Simulation summary

Compound	Space group	System	observed	Theory	Remark	Result
Ga2Al2P3Sb	C2	-	-	PET-OMAD-S (machine-learned potential)	-	lowest optical phonon at the zone centre (negative if imaginary) 88.54 cm⁻¹
Na2K3Br5	C2/m	fixed Na2Tl3Br5 cell	-	r²SCAN	without LO-TO splitting	highest zone-center phonon 150 cm⁻¹
In2AlP2As	P3m1	-	-	r²SCAN	-	lattice constant a 4.122 Å; lattice constant c 10.09 Å; density 4.403 g/cm³; mean distance to the nearest neighbour 2.472 Å; shortest distance from In to its first shell of neighbours 2.540 Å; longest distance from In to its first shell of neighbours 2.646 Å
MgBeGeSiAs4	I-4	-	-	WC	-	electron effective mass 0.31 electron masses
rock salt AlN	-	(001)-plane biaxial strain: +2.4%	unstrained AlN (P63mc): volume = 10.43 Å³/atom (diffraction)	PET-OMat-S (machine-learned potential)	-	volume 8.7 Å³ per atom
Cs2LiInCl6	P-3m1	+1.5% uniaxial strain along [1-100]	unstrained Cs2LiInCl6 (R-3m): volume = 28.02 Å³/atom (diffraction)	r2SCAN+D3(BJ)-ATM	-	volume 28.6 Å³ per atom
InAl4SbAs4	Imm2	-	-	r²SCAN	-	lowest optical phonon at the zone centre (negative if imaginary) 54.59 cm⁻¹; mean electronic relative permittivity 9.336; long-wavelength refractive index (mean over directions) 3.055
LaSeO	Cmce	-	-	PBEsol	-	highest zone-centre vibration of the computed cell 478.6 cm⁻¹
Sc3Rh3FeCo2Cd3	Imm2	-	-	PET-OMat-S (machine-learned potential)	-	formation energy -0.25 eV per atom
YScAlN3	P3m1	-	-	SCAN0	-	theoretical smallest direct gap 3.650 eV
KZnSb	F-43m	-	-	PET-OMat-S (machine-learned potential)	-	lowest optical phonon at the zone centre (negative if imaginary) 111.0 cm⁻¹
NiNb	P21/m	-	NiNb (phase not stated): formation enthalpy = -45.2 kJ/mol	PBEsol	-	formation energy -0.18 eV per atom